crystal & space group & system & experiment & functional & remark & result \\
\hline
CsNa2SbSe4 & I-42m & - & - & HSE06 & - & computed largest spacing between adjacent energy levels near the Fermi level 2.642 eV; computed ε(lowest unoccupied) − ε(highest occupied) 2.642 eV \\
Br$_{2}$Cl$_{4}$Cs$_{2}$Sn & I4/mmm, tetragonal & Te substitutional on Br, 1 in 8 & - & r2SCAN+D3(BJ) & - & computed largest spacing between adjacent energy levels near the Fermi level 1.055 eV; computed ε(lowest unoccupied) − ε(highest occupied) 0.000 eV \\
Rb2KMnF6 & I4/m & - & - & HSE06 & - & computed largest spacing between adjacent energy levels near the Fermi level 3.784 eV; computed ε(lowest unoccupied) − ε(highest occupied) 3.784 eV; largest on-site spin moment 3.473 μB \\
RhBO3 & R-3c & - & - & AM05 & - & computed largest spacing between adjacent energy levels near the Fermi level 1.118 eV; computed ε(lowest unoccupied) − ε(highest occupied) 1.118 eV \\
Cu3PSe4 & Pmn21 & Sn substituting for Se (site 2 of 3), 1 in 16 & undoped Cu3PSe4 (Pmn21): band gap = 1.35 eV (optical band gap) & CAM-B3LYP & - & computed largest spacing between adjacent energy levels near the Fermi level 2.363 eV; computed ε(lowest unoccupied) − ε(highest occupied) 2.363 eV \\
AlMnPS$_{6}$Y$_{3}$ & P1, triclinic & middle pair & - & GW (G0W0 from HSE06) & not the ground state & computed largest spacing between adjacent energy levels near the Fermi level 1.066 eV; computed ε(lowest unoccupied) − ε(highest occupied) 1.066 eV \\
CrI$_{3}$ & - & Mn substitutional on Cr in a sheet, 1 in 8 & - & mBEEF & - & computed largest spacing between adjacent energy levels near the Fermi level 1.206 eV; computed ε(lowest unoccupied) − ε(highest occupied) 0.000 eV \\
Cd5HgSSe5 & R3 & - & - & BLYP & - & computed largest spacing between adjacent energy levels near the Fermi level 0.298 eV; computed ε(lowest unoccupied) − ε(highest occupied) 0.298 eV \\
Ge11Si & Pm & Al substituting for Si, 1 in 4 & - & r2SCAN+D3(BJ)-ATM & - & computed largest spacing between adjacent energy levels near the Fermi level 0.425 eV; computed ε(lowest unoccupied) − ε(highest occupied) 0.000 eV \\
Al$_{4}$AsP$_{3}$ & P$\bar{4}$m2, tetragonal & Si substitutional on Al (next to 4 P), 1 in 16 & - & r2SCAN & - & computed largest spacing between adjacent energy levels near the Fermi level 1.609 eV; computed ε(lowest unoccupied) − ε(highest occupied) 0.000 eV \\
AlPO4 & Cmcm & neutral Al vacancy, 48-atom cell & undoped AlPO4 (phase not stated): optical gap = 8.1 eV & HSE06 & - & computed largest spacing between adjacent energy levels near the Fermi level 5.233 eV; computed ε(lowest unoccupied) − ε(highest occupied) 0.000 eV; total spin moment per cell 1 μB; largest on-site spin moment 0.621 μB \\
Mo$_{2}$S$_{8}$SnW & P$\bar{6}$m2, hexagonal & - & - & MN15 & - & computed largest spacing between adjacent energy levels near the Fermi level 2.070 eV; computed ε(lowest unoccupied) − ε(highest occupied) 2.070 eV \\
cubic O$_{3}$SrTi & Pm$\bar{3}$m, cubic & In substitutional on Sr, 1 in 8 & undoped O3SrTi (cubic perovskite, Pm-3m): band gap = 3.2 eV & PBEsol & - & computed largest spacing between adjacent energy levels near the Fermi level 0.669 eV; computed ε(lowest unoccupied) − ε(highest occupied) 0.000 eV \\
Cs2NaLi3As2 & Pm & neutral Na-on-As antisite (next to 4 Li and 2 Na), 32-atom cell & - & PBEsol & - & computed largest spacing between adjacent energy levels near the Fermi level 0.649 eV; computed ε(lowest unoccupied) − ε(highest occupied) 0.000 eV \\
Bi$_{3}$InS$_{6}$ & Cm, monoclinic & - & - & HSE06+D3(BJ) & - & computed largest spacing between adjacent energy levels near the Fermi level 1.462 eV; computed ε(lowest unoccupied) − ε(highest occupied) 1.462 eV \\
zinc blende GaN & - & Ni substitutional on Ga, 1 in 16 & undoped GaN (F-43m): band gap = 3.28 eV & HSE06 & - & computed largest spacing between adjacent energy levels near the Fermi level 2.345 eV; computed ε(lowest unoccupied) − ε(highest occupied) 2.345 eV; total spin moment per cell 3 μB; largest on-site spin moment 1.892 μB \\